{"formula": "bismuth chloride", "sg": "Pnnm, no. 58", "xc": "HSE06", "computed minimum direct energy gap [eV]": 3.81}
{"formula": "Sr2Cu2Ga", "sg": "R-3m, no. 166", "xc": "r²SCAN", "magnetic moment per atom [Bohr magnetons per atom]": 0.00}
{"formula": "zinc telluride", "sg": "R3m, no. 160", "experiment": "ZnTe (F-43m): volume = 28.22 Å³/atom (diffraction)", "xc": "r²SCAN", "volume per atom [Å³ per atom]": 28.6}
{"formula": "iron monohydride", "sg": "F-43m, no. 216", "xc": "r²SCAN", "transport spin polarisation P_t [%]": 58, "smallest unscreened plasma frequency for any polarisation direction [eV]": 5.46, "maximum plasma frequency over all directions [eV]": 5.46, "ρ_0λ [10⁻¹⁶ Ω m²]": 8.6, "resistivity times electron mean free path along the axis where the product is smallest [10⁻¹⁶ Ω m²]": 8.6, "ρλ along the worst axis [10⁻¹⁶ Ω m²]": 8.6}
{"formula": "D023 Pd3In", "xc": "r²SCAN", "solar absorptivity of a planar surface [%]": 34, "LSPR quality factor −ε′/ε″ (λ = 532 nm)": 0.62, "optical reflectivity at a wavelength of 532 nm [%]": 64, "luminous transmittance in daylight (10 nm film) [%]": 23, "absolute reflectance anisotropy between polarizations at 532 nm [points]": 2}
{"formula": "La6ZnIn", "sg": "P4/mmm, no. 123", "xc": "r2SCAN+rVV10", "volume per atom [Å³ per atom]": 30.8}
{"formula": "TiTaN3", "sg": "R3c, no. 161", "xc": "r²SCAN", "high-frequency dielectric constant": 13.30, "min. optical phonon freq. (Γ point) [cm-1]": 7, "highest optical phonon frequency for q → 0 including the nonanalytic term [cm-1]": 855}
{"formula": "Ca2AgTa3O10", "sg": "I-4m2, no. 119", "xc": "r2SCAN, averaged at 300 K", "average effective mass of holes [m₀]": 6.11}
{"formula": "Nb5N7", "sg": "Immm, no. 71", "xc": "PBEsol", "formation energy from the elements [eV per atom]": -1.05}
{"formula": "silicon nitride", "sg": "Pnma, no. 62", "experiment": "Si3N4 (β, P63): formation enthalpy = -827.8 kJ/mol", "xc": "r²SCAN", "formation energy from the elements [eV per atom]": -1.24}
{"formula": "LiAsP2O7", "sg": "P1, no. 1", "xc": "at 0 K, r2SCAN", "largest clamped electro-optic coefficient [pm/V]": 21.18, "clamped (n³r)_max [pm/V]": 120.7, "maximum clamped EO figure of merit n³r/ε_r (ε_r in the field direction) [pm/V]": 7.44}
{"formula": "KMnP", "sg": "P4/nmm", "xc": "r²SCAN", "conduction-band density of states effective mass [m₀]": 3.75, "minimum directional electron effective mass [m₀]": 1.47, "maximum directional electron effective mass [m₀]": 1.60, "splitting between the lowest and next conduction bands at the conduction band minimum [eV]": 0.00, "hole DOS mass [m₀]": 3.02, "m_h* along the lightest direction [m₀]": 0.57}